Simulation summary

r2SCAN+rVV10 gives KAu3SnSi2Te6 in P312 a shear modulus μ of 11 GPa and an elastic modulus of 30 GPa.
r2SCAN+rVV10 gives AgBa2As in Fm-3m, no. 225 a density of 6.00 g cm⁻³, a decomposition energy (negative if stable) of 79 meV per atom and a cohesive energy of the solid of 3.54 eV per atom.
r2SCAN+rVV10 predicts that the (100) surface of TbCrO4 in I41/amd has a workfunction of 5.04 eV.
DFT-r2SCAN predicts that PtPdS2 in Pmna, no. 53 has a K_0 of 126 GPa.
DFT-r2SCAN predicts that Ge2Ta2O9 in R-3c, no. 167 has a K_0 of 190 GPa.
r2SCAN+DMFT at 600 K with no U on the anions and a fixed double counting predicts that LiFeAs in I-4m2 (double counting: fixed, bands: r2scan, kelvin: 600, wavelength: 5000) has a paramagnetic gap from the DMFT optics calculation of 0.0 eV, a reflectivity at 5000 nm (DMFT) of 78 %, an optical absorption coefficient α at λ = 5000 nm (DMFT) of 20.3 per μm, a DMFT optical spectral weight below 0.5 eV relative to band theory of 47 %, a share of incident solar energy absorbed by a flat surface in DMFT of 51 % and a DMFT luminous transmittance of a 10 nm thick metallic film of 48 %.
DFT-r2SCAN gives titanium(IV) oxide (TiO2) in C2, no. 5 a calculated minimum direct energy gap of 3.38 eV. In experiments on TiO2 (anatase, I41/amd), the smallest direct gap is 3.98 eV (experiment quoted from earlier work).
r2SCAN+rVV10 gives Co2NiCaO6 in P-31m, no. 162 a density of 4.69 g cm⁻³, a decomposition energy (negative if stable) of 19 meV per atom and a cohesive energy of the solid of 5.14 eV per atom.
r2SCAN+rVV10 gives BeZn2Se3 in Imm2, no. 44 an E_f of -0.85 eV per atom.
r2SCAN+rVV10 predicts that Rb6In23Sb17 in P3 has a cell volume per atom of 35.5 Å³ per atom.
r2SCAN+rVV10 gives MoNb2Sb2AsTe4(112) surface in I-42m, no. 121 (remark: may be polar) a surface energy σ of 1.06 J/m².
Meep, on r2SCAN with the gap of G0W0 from r2SCAN predicts that IrYH6 in R-3m, no. 166 (gap: G0W0, wavelength: 193, period: 100, width: 30, height: 150) has a WGP extinction ratio at 193 nm of 33.3 dB and a TM transmittance of the wire-grid polarizer at 193 nm of 25 %.
DFT-r2SCAN gives Mo4K3O12 in Im-3m, no. 229 an E_f of -2.20 eV per atom.
DFT-r2SCAN gives scandium monoselenide (ScSe) in P63/mmc, no. 194 (spin-orbit: if heavy) an electrical resistivity due to phonon scattering at room temperature along the least resistive direction of 54.09 micro-ohm cm, a ratio of the resistivity along the least conductive direction to that along the most conductive of 2.39, a phonon contribution to the resistivity at 77 K from Ziman's formula with the r2SCAN functional and any spin-orbit coupling (SOC) correction of 9.57 micro-ohm cm, a d ln ρ_e-ph/dT at room temperature (r2SCAN, SOC-corrected where applicable) of 0.367 % per K, a Drude momentum relaxation time of electrons at room temperature in r2SCAN, with any spin-orbit coupling correction included of 11.5 fs and a r²SCAN intraband plasma frequency with spin-orbit coupling correction, if any of 2.51 eV.
Boltzmann equation in the hybrid HSE06 gives Be2BPN4 in I-4, no. 82 a HSE06 BTE fraction of phonon thermal conductivity arising from intermode tunneling at room temperature of 0.03 %, a ratio of largest to smallest principal lattice thermal conductivity at room temperature from the phonon Boltzmann equation at the HSE06 level of 1.13, a HSE06-BTE phonon thermal conductivity at room temperature, minimised over all directions of 269.62 W/m-K, a mean relative phonon linewidth at room temperature (BTE, HSE06) of 0.10 % and a HSE06 lattice thermal conductivity κ_lat at room temperature, averaged over x, y and z of 281.1 W/m-K.
DFT-r2SCAN gives Ni12La in I4/mmm, no. 139 a K_0 of 156 GPa.
DFT-r2SCAN predicts that Zr4S5(001) surface in C2/m, no. 12 has a surface energy σ of 0.53 J/m².
DFT-r2SCAN gives Ag3SrSF in I4/mmm, no. 139 (non-spin-polarized) an E_f of -1.47 eV per atom.
AMSET without the carriers' screening of phonons (r2SCAN's bands fitted to HSE06's, with spin-orbit coupling) predicts that Sn2NaCsSb2 in P3m1, no. 156 (temperature: 600, bands: hse06, carriers: electrons, doping: 19) has an AMSET-predicted Seebeck coefficient α at 600 K for 10¹⁹ cm⁻³ electron doping of -365 μV/K, an AMSET power factor at 600 K and optimal electron doping of 37.4 μW/(cm K²), a peak n-type thermoelectric power factor S²σ at 600 K along the most favorable axis, from AMSET of 48.9 μW/(cm K²), a ratio of the maximum n-type power factor along the best axis to the worst-axis power factor at the same carrier concentration (AMSET, 600 K) of 3.4 and a ZT at optimal n-type doping (T = 600 K, assumed κ_L) of 1.21.
r2SCAN+rVV10 predicts that ScOBr in Pmmn has an E_f of -3.08 eV per atom.
r2SCAN+rVV10 predicts that MgSb2Te4 in R-3m, no. 166 has a density of 5.92 g cm⁻³, a decomposition energy (negative if stable) of 14 meV per atom and a cohesive energy of the solid of 2.86 eV per atom.
DFT-r2SCAN predicts that Zn3Ni4Co2Ta3 in P-3m1, no. 164 has a density of 11.72 g cm⁻³, a decomposition energy (negative if stable) of 13 meV per atom, a cohesive energy of the solid of 4.93 eV per atom and a N(E_F) of 0.58 per eV per atom.
DFT-r2SCAN gives Ti2CN in R-3m, no. 166 a K_0 of 281 GPa.
DFT-HSE06 gives SnAg2Cu2P10 in Cm, no. 8 a calculated minimum direct energy gap of 0.91 eV, a density of 4.48 g cm⁻³ and a decomposition energy (negative if stable) of 5 meV per atom.